DFT results

According to RPBE, tetragonal Ga2InAsSb2 in I-4m2 (remark: doubtful: the k-mesh, or the interpolation on it, may be too coarse) has a density of states N(E) averaged over approximately EF ± 0.2 eV of 0.413 states/eV per atom.

At the HSE06@PBE level, rhombohedral LuInGa2O6 in R3 (+1.6% isotropic strain within the (0001) plane) shows a computed band gap Eg of 4.07 eV.

According to EAM (force field), cubic niobium metal in Im-3m (-0.75% isotropic strain within the (001) plane) has a V/N of 18.0 Å³ per atom. In experiments on unstrained Nb (Im-3m), the volume is 18.56 Å³/atom (diffraction).

According to PBE, rhombohedral lanthanum lutetium oxide in R-3c (remark: without LO-TO splitting) has a highest-frequency Γ mode without LO–TO splitting of 627 cm-1.